[MACE-MPA-0 (machine-learned potential)] PbTiO3 (space group Amm2), +1% biaxial strain in the (001) plane: energy difference ΔE with respect to the unstrained lattice = 2.330 meV atom⁻¹, avg. in-plane stress (+ = tension) = 2.808 GPa
[PBE+D3(BJ)] Si2CGe (space group P-4m2), under biaxial strain of -2% in the (001) plane: lowest q = 0 optical phonon frequency ν_opt (minus sign if imaginary) = 133.8 1/cm
[DFT-LDA] C14 TaMn2 (remark: doubtful): mean atomic volume = 12.4 Å³ per atom [observed: volume = 13.26 Å³/atom (diffraction)]
[rev-vdW-DF2] NbBr4 (space group C2/m), (100) biaxial strain, ε∥ = +4.5%, ε⊥ = 0: energy difference ΔE with respect to the unstrained lattice = 15.86 meV atom⁻¹, avg. in-plane stress (+ = tension) = 1.808 GPa
[HSE06 hybrid DFT] HfZrCrN3 (space group P3m1), [1-100] axis strained by +1.5%, remaining dimensions unchanged: max. atomic spin moment ms = 2.480 Bohr magnetons
[GGA-PBEsol] ZrTa6C7 (space group R-3m), at 16 GPa: unit cell dimension a = 3.112 Å, c lattice constant = 53.43 Å, mass per unit volume = 14.01 g cm⁻³, average nearest-neighbour interatomic distance = 2.194 Å, min. Ta–1NN distance = 2.183 Å, longest Ta–X distance (X = first-shell neighbor) = 2.196 Å
[GGA-PBE] NiFe (space group R-3m): ΔHf = 0.01 eV/atom
[HSE06 hybrid DFT] GaIn5N6 (space group P3m1): computed minimum direct energy gap = 0.887 eV
[DFT-LDA] BN (space group P6_3/mmc), under biaxial strain of -1% in the (0001) plane: CBM effective mass = 0.49 m_0
[PET-MAD-S 1.6 (machine-learned potential)] In2Ga2PBi3 (space group Pmm2): mean atomic volume = 31.7 Å³ per atom
[GGA-PBE] Cs2LiSbBr6 (space group Amm2): computed energy band gap = 0.58 eV
[SevenNet-0+D3(BJ) (machine-learned potential)] Cu2V4O11 (space group C2/m): mean atomic volume = 11.2 Å³ per atom